Computed values

As measured, Na2CdGe2Se6 (Cc) has a volume of 27.11 Å³/atom (296 K, diffraction).
Q: What does BEEF-vdW give for Na2CdGe2Se6 in Cc?
A: The mean atomic volume is 29.3 Å3/atom.

In experiments on Li3BO3 (P21/c), the volume is 8.74 Å³/atom (diffraction).
Q: What does revPBE+D3 give for α-lithium orthoborate?
A: The mean atomic volume is 8.4 Å3/atom.

Experimentally, RuAl (Pm-3m) has a volume of 13.39 Å³/atom (diffraction).
Task: estimate the LDA result for B2 RuAl in Pm-3m.
Answer: mean atomic volume 12.9 Å3/atom

In the lab, Cr2N (P-31m) shows a volume of 9.97 Å³/atom (diffraction).
Q: What does r2SCAN+D3 give for Cr2N in P-31m?
A: The mean atomic volume is 10.1 Å3/atom.

In experiments on InBr3 (C2/m), the volume is 30.33 Å³/atom (diffraction).
Task: estimate the r²SCAN result for InBr3 in C2/m.
Answer: mean atomic volume 33.1 Å3/atom

When CaGeO3 (Pnma) is measured, the volume is 10.32 Å³/atom (diffraction).
Q: What does r2SCAN+D3 give for CaGeO3 perovskite in Pnma?
A: The mean atomic volume is 10.3 Å3/atom.

When Pd2Ga (Pnma) is measured, the volume is 14.54 Å³/atom (diffraction).
Q: What does GGA-PBEsol give for Pd2Ga in Pnma?
A: The mean atomic volume is 14.3 Å3/atom.

In experiments on Y3Ga5O12 (Ia-3d), the volume is 11.55 Å³/atom (diffraction).
Q: What does rev-vdW-DF2 give for Y3Ga5O12 garnet?
A: The mean atomic volume is 11.8 Å3/atom.

Experiment gives KClO3 (P21/m) a volume of 17.05 Å³/atom (diffraction).
Task: estimate the GGA-PBEsol result for monoclinic potassium chlorate in P2_1/m.
Answer: mean atomic volume 17.4 Å3/atom

Experiment gives Na3VB6O13 (P212121) a volume of 10.77 Å³/atom (273 K, diffraction).
Task: estimate the PBE+D3 result for Na3VB6O13 in P2_12_12_1.
Answer: mean atomic volume 10.7 Å3/atom

In experiments on LiBa4Ga5Se12 (P-421c), the volume is 27.35 Å³/atom (93 K, diffraction).
Task: estimate the B3LYP result for LiBa4Ga5Se12 in P-42_1c.
Answer: mean atomic volume 29.7 Å3/atom

When CsIO3 (R3m) is measured, the volume is 20.37 Å³/atom (296 K, diffraction).
Q: What does rev-vdW-DF2 give for cesium iodate in R3m?
A: The mean atomic volume is 20.0 Å3/atom.

Task: estimate the r2SCANh result for Ti2SnC MAX phase in P63/mmc.
Answer: mean atomic volume 14.8 Å3/atom

Experiment gives Na2O (Fm-3m) a volume of 14.25 Å³/atom (diffraction).
Task: estimate the PBE0 result for antifluorite sodium oxide.
Answer: mean atomic volume 13.9 Å3/atom

Measurements on K3Cr2P3S12 (P21/c) find a volume of 26.15 Å³/atom (diffraction).
Q: What does r2SCAN+D4 give for K3Cr2P3S12 in P2_1/c?
A: The mean atomic volume is 26.0 Å3/atom.

When Na2MnGe2Se6 (I4/mcm) is measured, the volume is 26.19 Å³/atom (153 K, diffraction).
Q: What does BEEF-vdW give for Na2MnGe2Se6 in I4/mcm?
A: The mean atomic volume is 28.1 Å3/atom.

When CsH (Fm-3m) is measured, the volume is 32.40 Å³/atom (diffraction).
Task: estimate the r²SCAN result for B1 cesium hydride.
Answer: mean atomic volume 32.4 Å3/atom

Measurements on Cu2MnAl (Fm-3m) find a volume of 13.17 Å³/atom (diffraction).
Q: What does revTPSS give for L21 Cu2MnAl?
A: The mean atomic volume is 12.5 Å3/atom.

Experimentally, Cs3Nb2AsSe11 (Cc) has a volume of 31.08 Å³/atom (diffraction).
Task: estimate the vdW-DF2 result for Cs3Nb2AsSe11 in Cc.
Answer: mean atomic volume 35.3 Å3/atom

Measurements on BaTiSi3O9 (P-6c2) find a volume of 13.31 Å³/atom (diffraction).
Q: What does LAK give for benitoite (BaTiSi3O9)?
A: The mean atomic volume is 13.5 Å3/atom.

In experiments on CdIn2S4 (Fd-3m), the volume is 22.48 Å³/atom (diffraction).
Task: estimate the revTPSS result for cadmoindite (cadmium indium sulfide).
Answer: mean atomic volume 23.3 Å3/atom

When CoP (Pnma) is measured, the volume is 11.66 Å³/atom (diffraction).
Task: estimate the BEEF-vdW result for CoP in Pnma.
Answer: mean atomic volume 11.5 Å3/atom

In experiments on BPO4 (I-4), the volume is 10.38 Å³/atom (diffraction).
Q: What does r2SCANh give for cristobalite-type boron phosphate in I-4?
A: The mean atomic volume is 10.4 Å3/atom.

In the lab, OsO2 (P42/mnm) shows a volume of 10.75 Å³/atom (diffraction).
Task: estimate the RPBE result for OsO2 in P42/mnm.
Answer: mean atomic volume 11.1 Å3/atom

Experimentally, Mn2Sb (P4/nmm) has a volume of 18.17 Å³/atom (diffraction).
Task: estimate the PBE0 result for tetragonal Mn2Sb in P4/nmm.
Answer: mean atomic volume 20.3 Å3/atom

Q: What does BEEF-vdW give for Ni2MnGa in Fm-3m?
A: The mean atomic volume is 12.5 Å3/atom.

Experimentally, LuFeO3 (Pnma) has a volume of 10.94 Å³/atom (diffraction).
Task: estimate the vdW-DF-cx result for orthorhombic LuFeO3 in Pnma.
Answer: mean atomic volume 10.8 Å3/atom

Experiment gives Cs2W3O9(TeO3) (P63) a volume of 16.03 Å³/atom (296 K, diffraction).
Task: estimate the r2SCAN0 result for Cs2W3O9(TeO3) in P6_3.
Answer: mean atomic volume 16.0 Å3/atom

Q: What does HSEsol give for spinel cadmium ferrite?
A: The mean atomic volume is 11.5 Å3/atom.

In experiments on CrSi2 (P6222), the volume is 12.02 Å³/atom (diffraction).
Task: estimate the optB86b-vdW result for C40 CrSi2 in P6222.
Answer: mean atomic volume 11.8 Å3/atom

In experiments on W18O49 (P2/m), the volume is 13.16 Å³/atom (diffraction).
Q: What does rev-vdW-DF2 give for W18O49 in P2/m?
A: The mean atomic volume is 13.3 Å3/atom.

Experimentally, Mn2Al3Si3O11(OH)3 (P21/m) has a volume of 9.33 Å³/atom (diffraction).
Task: estimate the r2SCAN+D4 result for Mn2Al3Si3O11(OH)3 in P2_1/m.
Answer: mean atomic volume 9.0 Å3/atom